| Crystal | Symmetry | Case | Functional | Volume [Å³ per atom] | expt. |
|---|---|---|---|---|---|
| rhombohedral KYO2 | R-3m, No. 166 | - | LDA | 15.1 | - |
| trigonal CaZn2Sb2 | P-3m1, No. 164 | pressure: 3 GPa | PET-MAD-S 1.6 (machine-learned potential) | 24.0 | CaZn2Sb2 (P-3m1) at ambient pressure: volume = 25.50 Å³/atom (diffraction) |
| L12 PdCu3 | Pm-3m, No. 221 | under biaxial strain of +0.8% in the (001) plane | optB86b-vdW | 12.6 | unstrained PdCu3 (Pm-3m): volume = 12.56 Å³/atom (diffraction) |
| rock salt lithium bromide | Fm-3m, No. 225 | pressure: 10 GPa | PBE | 16.6 | LiBr (Fm-3m) at ambient pressure: volume = 20.81 Å³/atom (diffraction) |
| tetragonal In2AlPSb2 | I-4m2, No. 119 | - | PET-OMat-S (machine-learned potential) | 30.9 | - |
| molybdenum (Mo) | - | - | vdW-DF2 | 16.8 | volume = 15.58 Å³/atom (diffraction) |
| auricupride (AuCu3) | - | - | EAM (force field) | 13.0 | volume = 13.08 Å³/atom (diffraction) |
| KTaO3 | Pm-3m | +1.5% biaxial strain in the (001) plane | rev-vdW-DF2 | 13.0 | unstrained KTaO3 (Pm-3m): volume = 12.69 Å³/atom (298 K, diffraction) |
| niningerite (magnesium sulfide) | - | - | RPBE | 18.3 | volume = 17.61 Å³/atom (diffraction) |
| B2 ruthenium aluminide | Pm-3m, No. 221 | under biaxial strain of -0.75% in the (111) plane | PBE | 13.4 | unstrained RuAl (Pm-3m): volume = 13.39 Å³/atom (diffraction) |
| α-tantalum hemicarbide | P-3m1, No. 164 | - | PET-OMat-S (machine-learned potential) | 13.9 | volume = 13.77 Å³/atom (293 K, diffraction) |
| rock salt scandium arsenide | Fm-3m, No. 225 | under biaxial strain of -1.2% in the (001) plane | r²SCAN | 20.1 | unstrained ScAs (Fm-3m): volume = 20.39 Å³/atom (diffraction) |
| B2 MgY | - | - | r²SCAN | 27.8 | volume = 27.37 Å³/atom (diffraction) |
| rutile zinc fluoride | P42/mnm, No. 136 | under biaxial strain of +3% in the (001) plane | PET-OMAD-S (machine-learned potential) | 12.0 | unstrained ZnF2 (P42/mnm): volume = 11.56 Å³/atom (diffraction) |
| Be3HgTe4 | P-43m | - | PBEsol | 25.0 | - |
| cubic KLi3I4 | Pm-3m, No. 221 | - | PBEsol | 31.3 | - |
| cubic Al4Sb3As | P-43m, No. 215 | - | LDA | 26.8 | - |
| HfTa3C4 | P4/mmm | - | BLYP | 11.9 | - |
| B2 YZn | Pm-3m, No. 221 | - | PET-OMAD-S (machine-learned potential) | 21.8 | volume = 22.90 Å³/atom (diffraction) |
| KMgSb | P4/nmm | - | PET-OMAD-S (machine-learned potential) | 31.1 | volume = 31.65 Å³/atom (diffraction) |
| face-centered cubic lithium | - | - | vdW-DF2 | 19.2 | volume = 21.35 Å³/atom (diffraction) |
| zinc blende cadmium sulfide | - | - | SCAN | 25.2 | volume = 24.81 Å³/atom (diffraction) |
| fcc calcium | Fm-3m, No. 225 | - | PBEsol | 40.6 | volume = 43.93 Å³/atom (298 K, diffraction) |
| trigonal HgZn2S3 | P3m1, No. 156 | - | r²SCAN+D3(BJ) | 21.2 | - |